1. SbAsO3, neutral antimony vacancy in a sheet, 30-atom cell: MGGAC (remark: doubtful) ionization potential 7.10 eV
2. tetragonal Al5Ru (space group I4/mcm), neutral aluminum vacancy (2-fold site), 24-atom cell, Ru-rich: LAK (remark: doubtful: it includes the strain energy of another functional's geometry) formation energy 1.87 eV
3. tetragonal GaAg2BaGe (space group P4/nmm), (1 0 0) surface, 4.5 Å film: PET-OMAD-S (machine-learned potential) surface energy 0.72 J/m²
4. monoclinic Ni5Pt2Fe3 (space group P2/m): TASK density of states within about 0.4 eV of the Fermi level 0.740 states/eV per atom, spin polarisation near the Fermi level -60.59 %, largest spin moment on one atom 3.199 μB
5. epsilon-titanium(II) oxide, gadolinium-on-titanium substitution (6-fold site), 1 in 18: PET-OMat-S (machine-learned potential) substitution energy 0.91 eV
6. rhombohedral Ag3K3Sb2 (space group R-3m), neutral antimony vacancy, 32-atom cell: DFT-HSE06 computed widest gap near the Fermi level 1.325 eV, computed gap between filled and empty levels 0.000 eV
7. orthorhombic In3Au5 (space group Cmcm), lead-on-indium substitution (7-fold site), 1 in 12: DFT-PBEsol substitution energy 0.36 eV
8. tetragonal AuPt6Cr (space group P4/mmm): DFT-PBEsol density of states within about 0.4 eV of the Fermi level 1.095 states/eV per atom, spin polarisation near the Fermi level 31.38 %, largest spin moment on one atom 2.172 μB
9. GaAl5As4Sb2 (space group P3m1), neutral As vacancy (site 3 of 4), 48-atom cell: r2SCAN+rVV10 (remark: doubtful: the moment doesn't fit the electron count, so bands are partly filled on this k-mesh) net spin moment of the cell 0.778 μB, largest spin moment on one atom 0.085 μB
10. hexagonal GaMo3Se3 (space group P63/m): DFT-r2SCAN computed gap between filled and empty levels 0.000 eV
11. orthorhombic VAgCs2S4 (space group Fddd), tungsten-on-vanadium substitution, 1 in 4: DSH (remark: doubtful) computed widest gap near the Fermi level 2.546 eV
12. beta-TaNO (space group P21/c), Zn substituting for Ta, 1 in 8: DFT-HSE06 lattice constant a 5.068 Å, lattice constant b 4.968 Å, lattice constant c 5.299 Å, mean distance from the doped site to its 7 nearest neighbours 2.163 Å, change in volume per atom 3.069 %
13. UAs (space group Fm-3m), Y substituting for U, 1 in 16: DFT-PBEsol density of states within about 0.4 eV of the Fermi level 2.722 states/eV per atom, spin polarisation near the Fermi level 71.72 %, net spin moment of the cell 33.77 μB, largest spin moment on one atom 1.893 μB
14. SnAsTe3 (space group R3m), sheet, 2 layers: r2SCAN+rVV10+SOC density of states within about 0.2 eV of the Fermi level 0.442 states/eV per atom
15. monoclinic ordered TaTi3Si2.5Ge1.5 (space group Pm), zirconium-on-tantalum substitution (next to 3 Ge, 5 Si, 2 Ta and 2 Ti), 1 in 4: DFT-r2SCAN density of states within about 0.4 eV of the Fermi level 0.528 states/eV per atom
16. trigonal Ag3O (space group P-31m): DFT-PBEsol volume 14.8 Å³ per atom [lab value: volume = 15.16 Å³/atom (diffraction)]
17. monoclinic GaAuS2 (space group Cc): DFT-PBEsol formation energy -0.43 eV per atom
18. PtNbSe2Te2, isolated sheet: DFT (LDA) density of states within about 0.4 eV of the Fermi level 0.497 states/eV per atom
19. Y2BiSbO8 (space group Cmmm), (010) surface, 10.8 Å film: DFT-r2SCAN surface energy 0.77 J/m²
20. Cu4Mg2SiGeS8 (space group Amm2): PET-OMAD-S+D3(BJ) (machine-learned potential) formation energy -0.76 eV per atom
21. orthorhombic ReMo2NbS8 (space group Pmm2), fluorine-on-sulfur substitution (next to 1 Mo and 2 Nb), 1 in 16: optB88-vdW density of states within about 0.4 eV of the Fermi level 0.329 states/eV per atom
22. tetragonal barium titanium oxide (space group P4mm), strontium-on-barium substitution, 25% Sr: ωB97X computed widest gap near the Fermi level 8.335 eV, computed gap between filled and empty levels 8.335 eV [lab value: BaTiO3 (P4mm): band gap = 3.2 eV (undoped)]
23. tysonite-type bismuth(III) fluoride, (0001) surface, 10.7 Å film: PBEsol+D3 ionization potential 8.14 eV
24. Sn4Ge2S3Te3 (space group Pm), Sb substituting for Te (next to 6 Sn), 1 in 6: r2SCAN+SOC substitution energy 0.65 eV